Computed values

Calculations on a free-standing 2D crystal of GaS (gallium(II) sulfide) with GGA-PBEsol yield a lowest optical phonon at the zone centre (negative if imaginary) of 72.44 cm⁻¹.
With PET-OMat-S (machine-learned potential), we obtain for Cd2AsCl (P3m1, trigonal) (pressurized to 1.5 GPa) a lowest optical phonon at the zone centre (negative if imaginary) of 28.07 cm⁻¹.
Calculations on PdTe2 (palladium ditelluride) (P-3m1, trigonal) (+2% biaxial strain parallel to (0001), zero out-of-plane strain) with MACE-MPA-0 (machine-learned potential) yield a lowest optical phonon at the zone centre (negative if imaginary) of 57.44 cm⁻¹.
In the lab, unstrained GeO2 (P42/mnm) shows an electronic permittivity of 4.4 (along c). In the lab, unstrained GeO2 (crystalline, 6-coordinated Ge, P42/mnm) shows a refractive index of 2.016 (at 589 nm, mean over crystal directions if anisotropic). With GGA-PBEsol, we obtain for rutile germanium oxide (ε_[001] = -1.5%, uniaxial) a lowest optical phonon at the zone centre (negative if imaginary) of 145.4 cm⁻¹, a mean electronic relative permittivity of 4.332 and a long-wavelength refractive index (mean over directions) of 2.081.
With GFN1-xTB (tight binding), we obtain for ordered Sn0.25Si0.75 (P3m1, trigonal) a lowest optical phonon at the zone centre (negative if imaginary) of 55.08 cm⁻¹.
Calculations on NbTa2 (P-3m1, trigonal) with GGA-PBEsol yield a lowest optical phonon at the zone centre (negative if imaginary) of 96.51 cm⁻¹.
With r2SCAN meta-GGA, we obtain for a sheet of TaTe2 (+4.5% biaxial strain in its plane) a lowest optical phonon at the zone centre (negative if imaginary) of 89.80 cm⁻¹.
With GGA-PBEsol, we obtain for B2 ruthenium aluminide (Pm-3m, cubic) (under biaxial strain of +1% in the (111) plane) a lowest optical phonon at the zone centre (negative if imaginary) of 305.4 cm⁻¹.
Calculations on CsNaMnH6 (F-43m, cubic) with GGA-PBEsol (remark: doubtful) yield a lowest optical phonon at the zone centre (negative if imaginary) of -346.9 cm⁻¹.
Calculations on a free-standing 2D crystal of C (carbon) (uniaxially strained in-plane by +2%, normal to a shortest lattice vector) with non-SCC DFTB+LJ (tight binding) yield a lowest optical phonon at the zone centre (negative if imaginary) of 839.9 cm⁻¹.
Calculations on ScBiSe2Te (R3m, rhombohedral) with PBE+D3(BJ) yield a lowest optical phonon at the zone centre (negative if imaginary) of 46.28 cm⁻¹.
With GGA-PBE, we obtain for ordered InTe0.5S0.5 (Ima2, orthorhombic) a lowest optical phonon at the zone centre (negative if imaginary) of -37.61 cm⁻¹.